DFT results

DFT (PBE) gives Zn2GaSi (Fm-3m) (at 12 GPa) a calculated band gap of 0.00 eV. DFT (PBE) predicts that trigonal ordered MgSe₀.₂₅Te₀.₇₅ (P3m1) (ε_biax = +1.5% in the (0001) plane, all other strains zero) has a static dielectric constant of 8.4. DFT (PBE) gives a two-dimensional (2D) nanosheet of TiPO₃ a work function of 4.46 eV. HSE06@PBE gives rhombohedral ordered Ge₁.₅Sn₁.₅N₄ (R3) a calculated smallest direct gap of 1.438 eV. DFT (r2SCAN) gives rhombohedral GaAlO₃ (R3c) (under biaxial strain of +3.6% in the (0001) plane) a calculated smallest direct gap of 4.036 eV. As measured, GaAlO3 (alloy, R-3c) has a band gap of 6.45 eV (film, XPS energy-loss onset). PET-OMAD-S (machine-learned potential) predicts that LaAgPbSb (P4/nmm) has a formation energy of -0.52 eV/atom. mBJ predicts that trigonal YSc₂N₃ (P-3m1) has an electron effective mass of 0.32 m_e. DFT (PBE) predicts that hexagonal Ir₂MnHfB₂ (P-62m) has a magnetic moment of 0.34 μB/atom. DFT (PBEsol) predicts that tetragonal Ni₃Co₃Mn₂ (P-4m2) (ε_[001] = +2%, uniaxial) has a magnetic moment of 1.21 μB/atom. RPBE gives trigonal ordered Ba₀.₅Sr₀.₅In₂Sb₂ (P-3m1) (remark: doubtful: it includes the strain energy of another functional's geometry) a formation energy of -0.54 eV/atom. SCAN predicts that NiAs-type MnTe (under biaxial strain of -3% in the (0001) plane) (remark: doubtful: the gap is so narrow that the bands may be crossed or inverted) has a calculated band gap of 0.11 eV. Experimentally, unstrained MnTe (B8, P63/mmc) has an optical gap of 1.3 eV. DFT (PBEsol) predicts that orthorhombic Ag₂TaCo (Imm2) (at p = 3 GPa) has a density of states within about 0.2 eV of the Fermi level of 0.556 states/eV per atom and a mean Fermi velocity of 2.206 10⁵ m/s. SevenNet-l3i5 (machine-learned potential) predicts that monoclinic ordered Ga₀.₅Al₀.₅P (Cm) (ε_[010] = +2.4%, uniaxial) has a volume of 21.1 Å³/atom. LDA (VWN) predicts that orthorhombic ordered Ta₀.₅Nb₀.₅P (Pmm2) has a density of states within about 0.2 eV of the Fermi level of 0.214 states/eV per atom. vdW-DF-C09 gives tetragonal AlAgPtIr (P4mm) a calculated band gap of 0.00 eV. PBE+D3(BJ) gives In5GaSe5S (P3m1) (-1.5% uniaxial strain along [1-100]) a volume of 27.8 Å³/atom.